We ran r²SCAN on orthorhombic Ti3Cu5 [Cmmm] (remark: doubtful: it includes the strain energy of another functional's geometry) and found that its ΔH_f is 0.00 eV atom⁻¹. When monoclinic GeFBr [P21/m] is calculated with r2SCAN+rVV10, the computed direct band gap is 3.392 eV. We ran GGA-PBEsol on K2LiGaF6 [Fm-3m] (at 5 GPa) and found that its computed energy gap is 6.74 eV. When Mo2CoGe [F-43m] is calculated with GGA-PBEsol, the ΔH_f is 0.09 eV atom⁻¹. Experiment gives unstrained InTaO4 (P2/c) a volume of 11.98 Å³/atom (diffraction). When InTaO4 [Cmcm] (-2.4% biaxial strain in the (001) plane) is calculated with PET-OMAD-S (machine-learned potential), the cell volume per atom is 14.3 Å3/atom. When orthorhombic Ir5Al6 [Immm] is calculated with r²SCAN, the cell volume per atom is 14.3 Å3/atom. In the lab, Fe7Si (phase not stated) shows a density of 7.49 g/cm³ (initial density of shock-wave samples). We ran GGA-PBEsol on tetragonal Fe7Si [I4/mmm] and found that its calculated density is 8.101 g/cc, its average nearest-neighbour interatomic distance is 2.397 Å, its lattice constant a is 3.940 Å, its length of lattice vector c is 11.06 Å and its mean distance between the silicon site and the 14 closest atoms is 2.566 Å. Experimentally, unstrained CdSiO3 (orthorhombic) has a refractive index of 1.739 (at 589 nm). We ran GGA-PBEsol on monoclinic CdSiO3 (ε_[010] = -2%, uniaxial) and found that its lowest zone-center optical phonon frequency (negative if imaginary) is 39.21 cm⁻¹, its average electronic part of the relative permittivity is 3.414 and its mean long-wavelength refractive index is 1.848. When monoclinic ZnAuAg3 [Cm] (Cm-ordered, unlike-pair fraction 56%) is calculated with r²SCAN, the cell volume per atom is 16.7 Å3/atom. We ran GGA-PBEsol on tetragonal Fe2Ni9Sn [P4/mmm] and found that its elastic stiffness c44 is 122.3 GPa, its Voigt-Reuss-Hill Poisson ratio ν_VRH is 0.304, its isotropic aggregate V_P is 5.968 km s⁻¹, its v_t (polycrystal) is 3.169 km s⁻¹ and its θ_D from elastic constants is 470.8 K. When tetragonal CoRu2Cu [P4/mmm] is calculated with WC (remark: doubtful), the E_MAE (easy axis > 0) is -0.030 meV per atom and the K_MCA (> 0 for an easy axis) is -0.393 MJ/m³. When tetragonal MnIr4CuGa2 [P4/mmm] is calculated with GGA-PBEsol (remark: not the ground state), the density of states within about 0.2 eV of the Fermi energy is 0.671 states/eV per atom, the spin polarization P close to the Fermi level is 50.40 %, the largest on-site spin moment is 3.062 μ_B and the orbital moment m_orb of the most strongly magnetic element is 0.128 μ_B. When trigonal In5Ga3Se7S [P3m1] is calculated with HSE12s, the computed energy gap is 1.38 eV. We ran GGA-PBEsol on MgPd2Zn [Pm-3m] (remark: doubtful: the k-mesh, or the interpolation on it, may be too coarse) and found that its density of states within about 0.4 eV of the Fermi energy is 0.341 states/eV per atom. When orthorhombic Ta2Ir5Mn [Amm2] is calculated with GGA-PBEsol, the density of states within about 0.2 eV of the Fermi energy is 0.579 states/eV per atom, the spin polarization P close to the Fermi level is -24.05 % and the largest on-site spin moment is 2.221 μ_B. We ran HSE on tetragonal Ba4Sn [I4/m] and found that its incompressibility is 11 GPa. We ran GGA-PBEsol on tetragonal VNi2Al [P4/mmm] (+1% isotropic strain within the (001) plane) and found that its density of states within about 0.2 eV of the Fermi energy is 0.935 states/eV per atom, its mean magnitude of the group velocity on the Fermi surface is 3.243 10⁵ m/s, its strain energy per atom is 1.003 meV per atom and its mean biaxial stress (tension positive) is 1.372 GPa. When MnAu5 [Pmmn] (-1.2% biaxial strain in the (100) plane) is calculated with GGA-PBEsol, the cell volume per atom is 16.5 Å3/atom. When triclinic KB3S5 [P1] is calculated with BLYP+D3(BJ), the computed energy gap is 2.59 eV. When BaC4O4 [I41/amd] is calculated with MACE-MPA-0 (machine-learned potential) (remark: without LO-TO splitting), the highest Γ-point phonon frequency is 2093 cm⁻¹. When rhombohedral Pb3ZnSTe3 [R3m] is calculated with PET-OMat-S (machine-learned potential) (remark: without LO-TO splitting), the highest Γ-point phonon frequency is 284 cm⁻¹. When tetragonal NaLi2CrO4 [I-42m] is calculated with HSE, the net spin moment is 0.12 μB per atom. We ran r2SCAN+D3(BJ) on dehydroxylated pyrophyllite (Al2Si4O11) [P-1] and found that its ΔH_f is -3.13 eV atom⁻¹. We ran r2SCAN+D3(BJ) on hexagonal AsS2 [P63/mmc] and found that its density of states within about 0.2 eV of the Fermi energy is 0.519 states/eV per atom and its relative energy vs. the C2/m polymorph is 401.6 meV per atom. Experimentally, CuBS2 (I-42d) has an optical gap of 3.61 eV (at an unstated temperature, by diffuse reflectance, on a powder). When CuBS2 [I-42d] (+0.8% biaxial strain in the (100) plane) is calculated with GGA-PBEsol, the computed direct band gap is 1.673 eV. When orthorhombic YMnC2 [Cmcm] (spiral magnetic structure, 90° turn angle) is calculated with HSE, the density of states within about 0.4 eV of the Fermi energy is 0.198 states/eV per atom and the largest on-site spin moment is 2.206 μ_B. When hexagonal Mg2Cu2PAs [P-6m2] is calculated with rSCAN, the cell volume per atom is 16.3 Å3/atom. We ran DFT-LDA on C6H4Se4 [P21/c] (on the lattice of C6H4S4) and found that its computed energy gap is 0.85 eV. We ran HSE03 on tetragonal Pd8Cu [I4/mmm] and found that its cell volume per atom is 14.7 Å3/atom. When rhombohedral SnPbAs2 [R3m] is calculated with BEEF-vdW, the density of states within about 0.2 eV of the Fermi energy is 0.537 states/eV per atom and the mean magnitude of the group velocity on the Fermi surface is 6.459 10⁵ m/s. When monoclinic Sr2AuBiO6 [C2/m] is calculated with HSE, the cell volume per atom is 15.1 Å3/atom. We ran MACE-MPA-0+D3(BJ) (machine-learned potential) on orthorhombic Ga8P7As [Fmm2] and found that its ΔH_f is -0.40 eV atom⁻¹.